DFT results

Task: estimate the PBE result for Ru2P3 (P63/mmc).
Answer: average DOS within approximately ±0.2 eV of the Fermi level 0.679 states/eV per atom

Q: What does PBE give for cubic SRO?
A: The average DOS within approximately ±0.2 eV of the Fermi level is 0.420 states/eV per atom, the degree of spin polarisation around EF is -7.52 % and the max. atomic spin moment ms is 1.396 Bohr magnetons.
Measurements on SrRuO3 (Pnma) find an ordered moment of 1.4 μB (for Ru, neutron powder diffraction).

Task: estimate the PBE result for PbZnSeTe (#160) (at 2 GPa).
Answer: average DOS within approximately ±0.2 eV of the Fermi level 0.066 states/eV per atom

Q: What does WC give for CoCuAl2 (#160) (biaxial ε∥ = +3%, (10-10) plane)?
A: The average DOS within approximately ±0.2 eV of the Fermi level is 0.815 states/eV per atom, the mean Fermi velocity ⟨vF⟩ is 2.992 10⁵ m/s, the degree of spin polarisation around EF is -49.86 % and the max. atomic spin moment ms is 1.149 Bohr magnetons.

Q: What does PW91 give for CoNi2Cu3Sn2 (#6) (under uniaxial strain of -1.5% in the [100] direction)?
A: The average DOS within approximately ±0.2 eV of the Fermi level is 0.600 states/eV per atom.

Task: estimate the PW91 result for L12 PtFe3 (#221).
Answer: average DOS within approximately ±0.2 eV of the Fermi level 1.058 states/eV per atom, degree of spin polarisation around EF -57.26 % and max. atomic spin moment ms 2.755 Bohr magnetons
Measurements on PtFe3 (Pm-3m) find an ordered moment of 2.7 μB (for Fe).

Task: estimate the PBEsol result for ordered NiGe0.5Si0.5 (#11) (biaxial ε∥ = +1.2%, (001) plane).
Answer: average DOS within approximately ±0.2 eV of the Fermi level 0.262 states/eV per atom, strain-induced change in total energy 3.050 meV per atom and mean in-plane normal stress in the tension-positive convention 3.237 GPa

Q: What does rev-vdW-DF2 give for ordered Ge0.5Sn0.5Ta2C2 (#156) (+3.38% shear, axes [11-20] and [1-100])?
A: The average DOS within approximately ±0.2 eV of the Fermi level is 0.317 states/eV per atom.

Q: What does PBEsol give for CoPd (P3m1)?
A: The average DOS within approximately ±0.2 eV of the Fermi level is 1.045 states/eV per atom, the degree of spin polarisation around EF is -69.27 % and the max. atomic spin moment ms is 2.039 Bohr magnetons.
Experimentally, CoPd (phase not stated) has an ordered moment of 1.97 μB (for Co, neutron diffraction).

Task: estimate the PBEsol result for CaCu5 (#191) (biaxial ε∥ = +1%, (11-20) plane).
Answer: average DOS within approximately ±0.2 eV of the Fermi level 0.427 states/eV per atom and strain-induced change in total energy 0.993 meV per atom

Q: What does PBEsol give for CoNi3 (#166) (under uniaxial strain of -1.5% in the [0001] direction)?
A: The average DOS within approximately ±0.2 eV of the Fermi level is 1.220 states/eV per atom, the mean Fermi velocity ⟨vF⟩ is 2.959 10⁵ m/s, the degree of spin polarisation around EF is -73.89 %, the max. atomic spin moment ms is 1.728 Bohr magnetons, the strain-induced change in total energy is 3.325 meV per atom and the axial stress under uniaxial loading (tensile positive) is -6.202 GPa.
Experimentally, unstrained CoNi3 (alloy, Fm-3m) has an ordered moment of 1.9 μB (for Co, neutron diffuse scattering).

Task: estimate the PBEsol result for Ce2NiSi3 (#187) (remark: doubtful).
Answer: average DOS within approximately ±0.2 eV of the Fermi level 1.034 states/eV per atom

Q: What does PBEsol give for CsCl-type ScCu?
A: The average DOS within approximately ±0.2 eV of the Fermi level is 0.675 states/eV per atom, the mean Fermi velocity ⟨vF⟩ is 4.898 10⁵ m/s and the temperature of fusion (T_fus) is 1397 K.
In the lab, it shows a melting point of 1125 °C (B2, congruent).

Q: What does PBE+D3(BJ) give for CuSn4As3 (#187) (at the lattice parameters of CuCd4As3)?
A: The average DOS within approximately ±0.2 eV of the Fermi level is 0.495 states/eV per atom.

Task: estimate the PBE result for MnAlPb (#129) (at the lattice parameters of MnAlGe).
Answer: average DOS within approximately ±0.2 eV of the Fermi level 0.529 states/eV per atom, degree of spin polarisation around EF -62.05 % and max. atomic spin moment ms 1.717 Bohr magnetons

Q: What does LDA give for Pb2TiVO6 (#123)?
A: The average DOS within approximately ±0.2 eV of the Fermi level is 0.282 states/eV per atom, the degree of spin polarisation around EF is 43.85 % and the max. atomic spin moment ms is 0.609 Bohr magnetons.

Q: What does LDA give for silver indium telluride (#166)?
A: The average DOS within approximately ±0.2 eV of the Fermi level is 0.549 states/eV per atom and the mean Fermi velocity ⟨vF⟩ is 6.558 10⁵ m/s.

Task: estimate the PBEsol result for HfMoC2 (#166).
Answer: average DOS within approximately ±0.2 eV of the Fermi level 0.310 states/eV per atom and mean Fermi velocity ⟨vF⟩ 5.219 10⁵ m/s

Task: estimate the PBEsol result for TiCo2Al (#123) (under uniaxial strain of -1.6% in the [001] direction).
Answer: average DOS within approximately ±0.2 eV of the Fermi level 0.644 states/eV per atom, mean Fermi velocity ⟨vF⟩ 3.047 10⁵ m/s, strain-induced change in total energy 2.650 meV per atom and axial stress under uniaxial loading (tensile positive) -4.438 GPa

Q: What does LDA give for LiGa3 (Pm-3m)?
A: The average DOS within approximately ±0.2 eV of the Fermi level is 0.324 states/eV per atom.

Q: What does LDA give for NbTa3Si4 (Pmmm) (at 5 GPa)?
A: The average DOS within approximately ±0.2 eV of the Fermi level is 0.412 states/eV per atom.

Task: estimate the PBE result for HfSnS4 (#115) (remark: doubtful).
Answer: average DOS within approximately ±0.2 eV of the Fermi level 0.101 states/eV per atom

Task: estimate the r2SCAN result for In5NAs4 (#160) (+6.75% shear, axes [0001] and [1-100]).
Answer: average DOS within approximately ±0.2 eV of the Fermi level 0.068 states/eV per atom, strain-induced change in total energy 8.507 meV per atom and tangential stress 1.529 GPa

Q: What does RPBE give for MoSi2-type Cr2Al (under uniaxial strain of -1% in the [110] direction)?
A: The average DOS within approximately ±0.2 eV of the Fermi level is 0.895 states/eV per atom, the mean Fermi velocity ⟨vF⟩ is 2.593 10⁵ m/s, the strain-induced change in total energy is 1.238 meV per atom and the axial stress under uniaxial loading (tensile positive) is -2.907 GPa.

Q: What does PBE give for InGaNAs (#6) (+1% uniaxial deformation along [010], cell otherwise fixed)?
A: The average DOS within approximately ±0.2 eV of the Fermi level is 0.099 states/eV per atom.

Task: estimate the LDA (VWN) result for Pr2CuO4 (I4/mmm).
Answer: average DOS within approximately ±0.2 eV of the Fermi level 2.575 states/eV per atom, degree of spin polarisation around EF 97.36 % and max. atomic spin moment ms 1.734 Bohr magnetons
Experiment gives Pr2CuO4 (I4/mmm) an ordered moment of 0.4 μB (for Cu, at a low temperature, by neutron scattering).

Q: What does optB88-vdW give for PtSeTe (#156) (biaxial ε∥ = -1.2%, (10-10) plane)?
A: The average DOS within approximately ±0.2 eV of the Fermi level is 0.349 states/eV per atom, the strain-induced change in total energy is 2.063 meV per atom and the mean in-plane normal stress in the tension-positive convention is -1.088 GPa.

Task: estimate the PBE result for Li2PtPdZn4 (#166) (under uniaxial strain of -3% in the [11-20] direction).
Answer: average DOS within approximately ±0.2 eV of the Fermi level 0.298 states/eV per atom

Q: What does rVV10 give for fluorite-type platinum dialuminide (biaxial ε∥ = -1%, (001) plane)?
A: The average DOS within approximately ±0.2 eV of the Fermi level is 0.393 states/eV per atom and the mean Fermi velocity ⟨vF⟩ is 9.838 10⁵ m/s.

Q: What does PBE give for B2 MgAg (Pm-3m)?
A: The average DOS within approximately ±0.2 eV of the Fermi level is 0.288 states/eV per atom and the mean Fermi velocity ⟨vF⟩ is 12.62 10⁵ m/s.

Q: What does r2SCAN give for Li2CdSnPb2 (R3m)?
A: The average DOS within approximately ±0.2 eV of the Fermi level is 0.304 states/eV per atom.

Task: estimate the PBEsol result for Fe5Co2MnNi2 (P4/mmm).
Answer: average DOS within approximately ±0.2 eV of the Fermi level 1.233 states/eV per atom, degree of spin polarisation around EF -43.32 % and max. atomic spin moment ms 2.682 Bohr magnetons